DFT results

HSE06 hybrid DFT gives NiPtRu2 (space group #65) a lowest ω_opt(Γ) (< 0 if imaginary) of 30.21 cm⁻¹.
DFT-LDA gives ordered Ta0.5Nb0.5W4Mo (space group #8) an electronic density of states near the Fermi level (within about 0.4 eV) of 0.449 states/eV per atom.
HSE06 hybrid DFT gives PbZn2SeS3 (space group #8) a theoretical minimum vertical band gap of 1.504 eV and a hole effective mass (harmonic mean over directions) of 0.363 m₀.
vdW-DF3-opt2 gives La2CaGeO (space group #123) an electronic density of states near the Fermi level (within about 0.2 eV) of 0.815 states/eV per atom.
DFT (PBEsol) gives BiAlCa2O6 (space group #87) (remark: doubtful) a hole effective mass (harmonic mean over directions) of 1.897 m₀.
EAM (force field) predicts that Cu2AlNi (space group #119) has an incompressibility of 75 GPa.
PET-OMAD-S (machine-learned potential) gives ordered CdS0.2Se0.2Te0.6 (space group #160) (-1.6% uniaxial strain along [0001]) (remark: without LO-TO splitting) a top zone-centre optical mode of 271 cm⁻¹.
When Cu3SbS4 (I-42m) is measured, the highest zone-centre phonon is 340 cm⁻¹ (nanostructure, micro-Raman). DFT (PBEsol) gives Cu3SbS4 (space group #215) (+1.2% uniaxial strain along [111]) (remark: without LO-TO splitting) a top zone-centre optical mode of 310 cm⁻¹.
Experiment gives Hg0.25Cd0.75Te (alloy, F-43m) an optical gap of 1.03 eV (film, electrodeposited, annealed at 300 C, optical absorption). DD-RSH-CAM predicts that ordered Hg0.25Cd0.75Te (space group #38) has a theoretical Eg of 1.13 eV.
HSE06 hybrid DFT gives TaLu3O7 (space group #20) a theoretical Eg of 5.01 eV.
DFT (PBEsol) gives Sb3O4Br (space group #123) (remark: without LO-TO splitting) a top zone-centre optical mode of 505 cm⁻¹.
HSE06 hybrid DFT predicts that NiIr5 (space group #123) has a ΔEf of 0.05 eV/atom.
MACE-MPA-0 (machine-learned potential) predicts that Cu4Zn2Al (space group I4/mmm) has an atomic volume of 14.2 Å³/atom.
r2SCAN meta-GGA gives AuAgSr2AsPO8 (space group #38) a hole effective mass (harmonic mean over directions) of 1.707 m₀, a highest Γ-point phonon frequency of the simulation cell of 993.0 cm⁻¹ and a ΔE_mix vs. Amm2 Sr2Ag2AsPO8 and Amm2 Sr2Au2AsPO8 of 7.03 meV per atom.
HSE06 hybrid DFT gives VAgBaRbSe4 (space group #82) a largest atomic spin magnetic moment of 1.104 Bohr magnetons.
HSE06 hybrid DFT gives Cu2LaBaGe2 (space group #164) (remark: doubtful: it includes the strain energy of another functional's geometry) a ΔEf of -0.57 eV/atom.
DFT (PBEsol) predicts that ordered MgS0.25Se0.5Te0.25 (space group #160) has a c13 of 31.08 GPa, a c33 of 76.20 GPa, a c44 of 11.67 GPa, a Poisson's ratio (Hill) of 0.357, a longitudinal wave speed cL in a polycrystal of 4.499 km/s and a speed of sound (shear waves, polycrystal) of 2.122 km/s.
r2SCAN+rVV10 predicts that Zr3MnO (space group Pm-3m) (-3% uniaxial strain along [110]) has a net spin moment of 0.55 μB/atom.
r2SCAN meta-GGA predicts that BeAg2TiSe4 (space group I-4) (at 2 GPa) has a static dielectric constant κ of 11.9.
As measured, unstrained Mn2AlB2 (Cmmm) has a volume of 9.35 Å³/atom (diffraction). r2SCAN meta-GGA predicts that manganese aluminum boride MAB phase (space group #65) (-1% uniaxial strain along [100]) has an atomic volume of 8.9 Å³/atom.
HSE06+D3(BJ) gives Bi2P2Te4IBr3 (space group Cm) an atomic volume of 30.2 Å³/atom.
rSCAN gives LiAgSe (space group Cmme) a hole effective mass (harmonic mean over directions) of 0.491 m₀.
r2SCAN meta-GGA gives Ag2KSb (space group #225) an electronic density of states near the Fermi level (within about 0.2 eV) of 0.112 states/eV per atom.
PET-MAD-S 1.6 (machine-learned potential) predicts that PtCaN (space group #131) has an incompressibility of 110 GPa.
HSE06 hybrid DFT gives Cd2MgBeTeSe3 (space group #8) a theoretical Eg of 2.12 eV.
AM05 gives PdLaGe2Si (space group #107) a theoretical Eg of 0.00 eV.
r2SCAN+D3(BJ)-ATM predicts that Hg3STeSe (space group Cc) has an atomic volume of 29.7 Å³/atom.
HSE06 hybrid DFT predicts that YZnCuSi2 (space group I-4m2) (remark: without LO-TO splitting) has a top zone-centre optical mode of 483 cm⁻¹.
SevenNet-l3i5 (machine-learned potential) gives BaCaAuP (space group F-43m) (remark: without LO-TO splitting) a top zone-centre optical mode of 139 cm⁻¹.
WC gives SnTa (space group #65) an electronic density of states near the Fermi level (within about 0.4 eV) of 0.538 states/eV per atom.
r2SCAN+rVV10 predicts that ZnCuNiTa (space group #216) has an electronic density of states near the Fermi level (within about 0.2 eV) of 0.365 states/eV per atom and a mean magnitude of the group velocity on the Fermi surface of 3.864 10⁵ m/s.
r2SCAN+SOC predicts that AlIrMoW (space group #47) (remark: doubtful) has a mean magnitude of the group velocity on the Fermi surface of 3.285 10⁵ m/s.